Computed values

[r2SCAN] barium molybdenum arsenide (Ba3Mo2As4) (space group C2/c): cell volume per atom = 30 Å3/atom
[r2SCAN0] B2O3 (space group Cc): theoretical energy band gap = 11.3 eV [experiment: B2O3 (amorphous): optical gap 7.2 eV (UV absorption edge)]
[r2SCAN] Cu5NiAl6Se10S2 (space group Pmm2) (remark: the magnetic order is undecided): magnetic moment = 0.0 μ_B/atom
[r2SCAN] hafnium titanium boride (Hf5Ti2B2) (space group P21): magnetic moment = 0.0 μ_B/atom
[r2SCAN] barium copper tantalum telluride (Ba2CuTaTe5) (space group Pm): density = 6.15 g/cm3, decomposition energy (negative if stable) = 80 meV atom⁻¹, cohesive energy (E_coh) = 4.09 eV atom⁻¹, density of states at the Fermi level = 0.27 per eV per atom
[r2SCAN] Mg3FeRu3Sb2TeO20 (space group Cmm2): net magnetization per magnetic atom after relaxation of the spin directions = 0.83 μB
[r2SCAN] intermetallic Y3Cu4 (space group R-3): shear modulus = 25 GPa, E = 68 GPa
[PBEsol+U+V (U and V by linear response)] strontium magnesium iridium oxide (Sr2MgIrO6) (space group I4/m), element: Ir: DFT+U+V bandgap E_g (PBEsol functional) = 1.05 eV
[HSE06] sodium lanthanum bismuth selenide (Na3LaBi2Se6) (space group C2/m): theoretical direct gap E_g^dir = 2.78 eV
[r2SCAN+rVV10] AgAuCF6 (space group P-1): highest magnetic moment on any atom = 0.12 μB, μ_0M = 0.01 T, magnitude of the spin polarization at the Fermi level = 57 %, energetic preference for ferromagnetism over the lowest-lying alternative ordering = 7 meV per magnetic atom
[r2SCAN+rVV10] HgSe (space group Pnma), (010) surface: ionization energy = 6.0 eV [experiment: HgSe (F-43m): ionisation energy 5.8 eV (photoelectric threshold)]
[r2SCAN] hafnium chromium arsenide (HfCrAs) (space group Pnma): magnetic moment = 0.0 μ_B/atom
[r2SCAN] Li6Mn2ON2S (space group P4mm): theoretical energy band gap = 1.3 eV
[r2SCAN] lithium aluminum hydride (LiAlH4) (space group Pbcn): cell volume per atom = 8 Å3/atom [experiment: LiAlH4 (P21/c): volume 11.47 Å³/atom (diffraction)]
[r2SCAN] Ti13Ga3B20 (space group P-3m1): E_f = -1.0 eV atom⁻¹
[r2SCAN+rVV10] HgIn2SnAs4 (space group I-42m), (100) surface: surface energy = 0.7 J m-2
[r2SCAN] copper niobium oxide (Cu3NbO4) (space group I-42m): density = 5.84 g/cm3, decomposition energy (negative if stable) = 206 meV atom⁻¹, cohesive energy (E_coh) = 5.03 eV atom⁻¹, density of states at the Fermi level = 0.04 per eV per atom
[r2SCAN] yttrium zirconium silicide (Y4ZrSi) (space group Cmcm) (remark: the magnetic order is undecided): highest magnetic moment on any atom = 0.55 μB, μ_0M = 0.05 T, magnitude of the spin polarization at the Fermi level = 37 %, energetic preference for ferromagnetism over the lowest-lying alternative ordering = 1 meV per magnetic atom
[HSE06] BPO4 (space group F-43m): theoretical direct gap E_g^dir = 7.74 eV, density = 2.22 g/cm3 [experiment: BPO4 (tetragonal, I-4): density 2.804 g/cm³ (X-ray density, grown by chemical transport)]
[PBEsol+DMFT at 600 K with a fixed double counting, paramagnetic] intermetallic SrCoRh (space group P4/nmm), double counting: fixed, bands: pbesol, kelvin: 600: theoretical paramagnetic-phase band gap from dynamical mean-field theory = 0.0 eV, DMFT mass renormalization = 2.79, Sommerfeld constant per formula unit calculated within DMFT = 53.3 mJ/(mol K²), maximum single-axis long-lived local moment of the paramagnetic phase from DMFT = 1.34 μB, largest equal-time local moment along one axis in DMFT = 1.78 μB
[r2SCAN] intermetallic Co3Ni4 (space group Immm): cell volume per atom = 11 Å3/atom
[r2SCANh] Li6Mg6GaAlP8 (space group F-43m): cell volume per atom = 19 Å3/atom
[r2SCAN] calcium lanthanum germanide (Ca2La3Ge5) (space group Pnma) (remark: the magnetic order is undecided): magnetic moment = 0.1 μ_B/atom
[r2SCAN+rVV10] 2H-VSe2: magnetic moment = 0.0 μ_B/atom